Calculated properties

CaCl5KRb2 (space group Immm) by r2SCAN+rVV10 → mean atomic volume 33.3 A^3/atom
Cr3S8Ta (space group R-3m) by r²SCAN → mean atomic volume 18.9 A^3/atom
U(PO4)F2 (space group Pmmn) by r2SCAN+rVV10 → mean atomic volume 16.9 A^3/atom
C10H10Br2Cl6N2Sn (space group P2_1/c) by r2SCAN+rVV10 → mean atomic volume 15.1 A^3/atom
Rb2Te3 (space group Pnma) by r2SCAN+rVV10 → mean atomic volume 40.0 A^3/atom; vs measured: volume 40.83 Å³/atom (diffraction)
Sc3AuZn2 (space group P4/mmm) by r²SCAN → mean atomic volume 18.8 A^3/atom
VNiPt2 (space group P4/mmm) by r²SCAN → mean atomic volume 13.6 A^3/atom
GdB12 (space group Fm-3m) by r²SCAN → mean atomic volume 8.1 A^3/atom